First-principles data

Ti2NbVO8F2 (Cm) | r²SCAN | mean atomic volume: 14.8 A^3/atom
TiZnSn intermetallic (P6₃/mmc) | r²SCAN | mean atomic volume: 17.9 A^3/atom
copper cadmium tin oxide Cu₂CdSnO₄ (C2) | rev-vdW-DF2 | mean atomic volume: 15.7 A^3/atom
niobium aluminum nitride Nb₂AlN (P6₃/mmc) | r2SCAN+rVV10 | mean atomic volume: 13.9 A^3/atom
KAlSe2 (I-42d) | vdW-DF3-opt1 | mean atomic volume: 27.7 A^3/atom
scandium germanide Sc₂Ge₃ (Immm) | PET-MAD-S 1.6 (machine-learned potential) | mean atomic volume: 18.9 A^3/atom
Ti3Ru4Ni2Al3 (P-3m1), P-3m1 order with 33% unlike pairs | GGA-PBEsol | mean atomic volume: 13.3 A^3/atom
InSbS (C2/m) | MACE-MPA-0+D3(BJ) (machine-learned potential) | mean atomic volume: 30.1 A^3/atom
Fe₂PtAu₃Ir₂ intermetallic (Pmmm), +0.8% biaxial strain in the (010) plane | GGA-PBEsol | mean atomic volume: 14.9 A^3/atom
Sr5CaO6 (C2/m), -2% biaxial strain in the (010) plane | r²SCAN | mean atomic volume: 16.3 A^3/atom
CoCuAl₆ intermetallic (P6̄m2) | DFT-LDA | mean atomic volume: 14.0 A^3/atom
V₂FeCo₃ intermetallic (C2), +4.5% biaxial strain in the (001) plane | PET-OMat-S (machine-learned potential) | mean atomic volume: 12.1 A^3/atom
hafnium titanium bismuth antimonide Hf₂Ti₂BiSb (I4mm) | PET-MAD-S 1.6 (machine-learned potential) | mean atomic volume: 20.6 A^3/atom
platinum telluride Pt₃Te₂ (R32) | PET-OMat-S (machine-learned potential) | mean atomic volume: 21.7 A^3/atom
Mo3S4Se2 (Cm), -1.5% biaxial strain in the (001) plane | rev-vdW-DF2 | mean atomic volume: 18.3 A^3/atom
AuIn intermetallic (Pnma), +2.4% uniaxial strain along [100] | MACE-MPA-0 (machine-learned potential) | mean atomic volume: 22.2 A^3/atom
Ta₂WSiC₄ (P3m1) | GGA-PBEsol | mean atomic volume: 12.7 A^3/atom
V2MnIr9 (P4/mmm) | r²SCAN (remark: not the ground state) | mean atomic volume: 13.9 A^3/atom
TiAl3-type VPd₃ | optPBE-vdW (remark: not the ground state) | mean atomic volume: 14.8 A^3/atom; vs observed: volume 14.34 Å³/atom (diffraction)
HgMg₃S₃Te (R3m) | r²SCAN | mean atomic volume: 25.7 A^3/atom
strontium iridium phosphide SrIr₂P₂ (I4/mmm), -3% uniaxial strain along [110] | PET-MAD-S 1.6 (machine-learned potential) | mean atomic volume: 18.8 A^3/atom
Ti₄GeC₂P (P6̄m2), -1% uniaxial strain along [11-20] | GGA-PBEsol | mean atomic volume: 12.6 A^3/atom
Ga₂SeTe₂ (R3̄m) | rVV10 | mean atomic volume: 26.4 A^3/atom
AgInTeSe (Pc), P1 order with 50% unlike pairs | HSE | mean atomic volume: 31.2 A^3/atom
ordered MgSe₀.₁₂₅Te₀.₈₇₅ (Fmm2) | HSE | mean atomic volume: 32.6 A^3/atom
aluminum selenide (I4₁md) | WC | mean atomic volume: 27.6 A^3/atom; vs observed: Al2Se3 (Cc): volume 24.63 Å³/atom (diffraction)
Cd₃Hg₂STe₄ (R3m) | r²SCAN | mean atomic volume: 33.3 A^3/atom
rubidium erbium vanadium oxide Rb₃ErV₂O₈ (P3̄m1), +1.2% biaxial strain in the (11-20) plane | CHGNet 0.3.0 (machine-learned potential) (remark: not the ground state) | mean atomic volume: 18.6 A^3/atom
lead aluminum niobium oxide Pb₂AlNbO₆ (Fm3̄m), +2.4% uniaxial strain along [110] | SevenNet-0+D3(BJ) (machine-learned potential) | mean atomic volume: 12.4 A^3/atom
Rh2O3(II)-type gallium(III) oxide | GGA-PBEsol | mean atomic volume: 9.5 A^3/atom; vs observed: Ga2O3 (C2/m): volume 10.44 Å³/atom (273 K, diffraction)
Lu₃CuGeS₇ (P6₃), at 2.5 GPa | r²SCAN | mean atomic volume: 19.1 A^3/atom
Rh₄Sb₄SeS₃ (R3), +1.5% biaxial strain in the (0001) plane | GGA-PBEsol | mean atomic volume: 18.7 A^3/atom